DFT results

* CsAu(IO₃)₄ [#5]: DD-r2SCANH with spin-orbit coupling calculated energy band gap 4.76 eV; vs expt.: band gap = 2.6 eV